Computed values

Q: What does PBE give for Zn5Mg3O8 (Pm) (+1% strain applied along the [001] axis)?
A: The effective mass of electrons is 0.24 m₀.

Task: estimate the SevenNet-0 (machine-learned potential) result for YFeO3 (yttrium orthoferrite) (R3c).
Answer: volume 12.1 Å^3/atom
In the lab, YFeO3 (Pnma) shows a volume of 11.19 Å³/atom (diffraction).

Q: What does r2SCAN give for tetragonal barium titanate ((110) biaxial strain, ε = +1.6%)?
A: The volume is 13.3 Å^3/atom.
In the lab, unstrained BaTiO3 (P4mm) shows a volume of 12.86 Å³/atom (diffraction).

Task: estimate the GFN1-xTB (tight binding) result for Ni8GeSi7 (Pm) (uniaxial [100] strain of +4.5%, laterally clamped) (remark: doubtful: it relaxed to a cell whose proportions differ from the given one's by over 8%).
Answer: energy relative to the unstrained structure 11.32 meV atom⁻¹ and uniaxial stress (tension positive) 5.556 GPa

Task: estimate the r2SCAN+rVV10 result for Ba3SrO4 (Pm-3m).
Answer: ΔH_f -2.85 eV/atom

Task: estimate the PBEsol result for TaTiBa2O6 (P4/mmm) ((100) biaxial strain, ε = +2%).
Answer: mean density of states in a window of roughly ±0.2 eV centred on E_F 0.252 states/eV per atom

Task: estimate the MACE-MPA-0 (machine-learned potential) result for Cd5ZnP2BiAs (Amm2) ((001) biaxial strain, ε = -1.5%).
Answer: energy relative to the unstrained structure 1.994 meV atom⁻¹ and average in-plane stress (tensile positive) -0.778 GPa

Task: estimate the PBEsol result for SnHfO4 (Cmmm) (+1% biaxial strain parallel to (001), zero out-of-plane strain).
Answer: energy relative to the unstrained structure 3.055 meV atom⁻¹ and average in-plane stress (tensile positive) 4.184 GPa